Computed values

Within r2SCAN, Li1 Pd2 Sn1 (space group No. 225) is found to have a volume of 16 Å³ per atom. In the lab, it shows a volume of 15.36 Å³/atom (diffraction).
Within r2SCAN, AlGeAs (space group R3m) is found to have a density of 4.20 g/cm³, an energy above competing phases of 58 meV/atom and a cohesive energy of 3.81 eV/atom.
Within r2SCAN, stannite CuZn₂GaSe₄ (space group No. 121) is found to have a volume of 22 Å³ per atom.
CuCdGaS3 (space group Cc) was studied in HSE06, where its computed band gap equals 1.8 eV.
Al1 C1 O1 Sc1 (space group No. 186) was studied in Boltzmann equation in r2SCAN, where its share of the lattice thermal conductivity that is tunnelling between modes at 300 K by the Boltzmann equation in r2SCAN equals 0.59 %, its ratio of the lattice thermal conductivity in r2SCAN at 300 K in the best direction to that in the worst equals 1.17, its lattice thermal conductivity in r2SCAN at 300 K in the worst direction equals 23.81 W/(m K), its mean width of the phonons, as a share of their frequency, in r2SCAN at 300 K equals 0.9 % and its mean lattice thermal conductivity at 300 K by the Boltzmann equation in r2SCAN equals 26.45 W/(m K).
Within TASK, Al1 Cd1 Cu1 S3 (space group No. 21) is found to have a computed excess of the least direct gap over the band gap in TASK of 0.00 eV.
Within r2SCANh, Al2 Mg3 N4 (space group No. 15) is found to have a formation energy of -1.2 eV per atom.
tetragonal dizinc titanate was studied in HSE06, where its electronic permittivity equals 4.34, its lowest optical vibration at Γ equals 89 cm⁻¹ and its highest vibration at Γ, with the longitudinal shift equals 740 cm⁻¹.
NaBa2O (space group Cmme) was studied in r2SCAN, where its shear modulus equals 5 GPa and its Young's modulus equals 14 GPa.
Within r2SCAN with independent particles and r2SCANh's gap, at long wavelengths, MgZn3Te4 (space group I-42m) (gap: own, wavelength: 589, thickness: 500) is found to have a long-wave refractive index by independent particles of 2.57 and a long-wave birefringence by independent particles of 0.001.
LaGaTiO5 (space group Pbam) (temperature: 300) was studied in Boltzmann equation in PET-MAD, on a structure that the potential relaxed and DFT didn't, where its share of the lattice thermal conductivity that is tunnelling between modes at 300 K by the Boltzmann equation in a learned potential equals 9.90 %, its share of the heat-carrying phonons' scattering that is by four-phonon collisions at 300 K by the Boltzmann equation in a learned potential equals 2.6 %, its free path beyond which half of the heat is carried at 300 K by the Boltzmann equation in a learned potential equals 34.4 nm, its lattice thermal conductivity along a at 300 K by the Boltzmann equation in a learned potential equals 5.98 W/(m K), its lattice thermal conductivity along b at 300 K by the Boltzmann equation in a learned potential equals 5.61 W/(m K) and its lattice thermal conductivity along c at 300 K by the Boltzmann equation in a learned potential equals 6.22 W/(m K).
Within r2SCAN, Ca1 Co1 O5 Ru1 (space group No. 2) is found to have a formation energy of -1.7 eV per atom.
Within r2SCAN+rVV10, As2 Mn1 Sr2 (space group No. 72) is found to have a magnetic moment of 0.0 μB per atom.
Within r2SCAN+rVV10, a (101) slab of Ag2 Ba1 S4 Si1 (space group No. 121) is found to have a surface energy of 0.6 J/m².
InSbSe (space group Pnma) (temperature: 600, bands: hse06, carriers: holes, doping: 19) was studied in derived from AMSET without the carriers' screening of phonons (r2SCAN's bands fitted to HSE06's, with spin-orbit coupling), and from the phonons' Boltzmann equation (r2SCAN+rVV10), where its peak figure of merit with holes at 600 K for the lattice scaled from 300 K equals 0.288.
B1 Co1 Mo1 (space group No. 62) was studied in r2SCAN, where its magnetic moment equals 0.0 μB per atom.
pyrochlore yttrium digermanate was studied in Boltzmann equation in r2SCAN, where its share of the lattice thermal conductivity that is tunnelling between modes at 300 K by the Boltzmann equation in r2SCAN equals 7.67 %, its ratio of the best direction's lattice thermal conductivity to the worst's at 300 K by the Boltzmann equation in r2SCAN equals 1.00, its lattice thermal conductivity in its worst direction at 300 K by the Boltzmann equation in r2SCAN equals 7.61 W/(m K), its mean width of the phonons, as a share of their frequency, at 300 K by the Boltzmann equation in r2SCAN equals 2.30 % and its mean lattice thermal conductivity in r2SCAN at 300 K equals 7.61 W/(m K).
Al1 Cr1 O3 (space group No. 148) was studied in r2SCAN, where its volume equals 9 Å³ per atom.
Within DD-RSH-CAM with spin-orbit coupling, ordered Mg₀.₈Zn₀.₂O (space group No. 87) is found to have a computed band gap of 7.2 eV.
Ca1 Mg3 O4 (space group No. 44) was studied in r2SCAN, where its volume equals 12 Å³ per atom.
Within r2SCAN, from the optical spectrum, Ge1 In1 Pt1 (space group No. 216) is found to have a plasma energy of the free electrons of 6.53 eV.
Within PBE0, ZrSi2O6 (space group C2/c) is found to have a band gap by PBE0 of 7.57 eV.
Within r2SCAN, Al1 Mn6 Si1 (space group No. 123) is found to have a width of the hyperbolic range of photon energy of 0.00 eV, a chroma C* of 2, a lightness L* of 77, a redness a* of 0.00, a yellowness b* of 2 and a least plasma energy over polarisations of 3.19 eV.
Al7 Sr2 Zn1 (space group No. 99) was studied in PBEsol, where its resistivity at 300 K of a square wire 8 nm wide equals 31.6 μΩ cm.
Cl4 Na2 Sr1 (space group No. 63) was studied in DD-r2SCANH with spin-orbit coupling, where its computed band gap equals 8.5 eV.
Within r2SCAN+rVV10, Ag2 Cs2 Hf1 S4 (space group No. 21) is found to have a formation energy of -1.2 eV per atom.
N3 O2 Ti8 (space group No. 166) was studied in r2SCAN, where its volume equals 11 Å³ per atom.
Within HSE06, As1 La3 O7 (space group No. 63) is found to have a computed least direct gap of 4.29 eV, a density of 6.33 g/cm³ and an energy above competing phases of 144 meV/atom.
CaLaCrTiO6 (space group Pc) was studied in r2SCAN+U, where its magnetic moment equals 0.0 μB per atom.
Within r2SCAN, for the best-conducting or the mean polarisation, Mo (space group Im-3m) (remark: above a zero of ε1 at 1.49 eV that is too damped to count) is found to have an energy of the lowest plasmon for the best-conducting or the mean polarisation of 11.18 eV.
Within r2SCAN, a (111) slab of S1 Sb1 Sc2 (space group No. 62) is found to have a surface energy of 0.9 J/m².
Within Boltzmann equation in r2SCAN+rVV10, with Zn's mass set to 112.4, Ag1 Ga1 Te4 Zn2 (space group No. 8) (temperature: 300, grain: 20, mass of: Zn, mass: 112.4) is found to have a share of the lattice thermal conductivity that is tunnelling between modes at 300 K by the Boltzmann equation in r2SCAN, with one element's mass changed of 4.00 %, a share of the heat-carrying phonons' scattering that is by four-phonon collisions at 300 K by the Boltzmann equation in r2SCAN, with one element's mass changed of 21.0 %, a free path beyond which half of the heat is carried at 300 K by the Boltzmann equation in r2SCAN, with one element's mass changed of 27.8 nm, a lattice thermal conductivity along a at 300 K by the Boltzmann equation in r2SCAN, with one element's mass changed of 1.90 W/(m K), a lattice thermal conductivity along b at 300 K by the Boltzmann equation in r2SCAN, with one element's mass changed of 2.59 W/(m K) and a lattice thermal conductivity along c at 300 K by the Boltzmann equation in r2SCAN, with one element's mass changed of 1.67 W/(m K).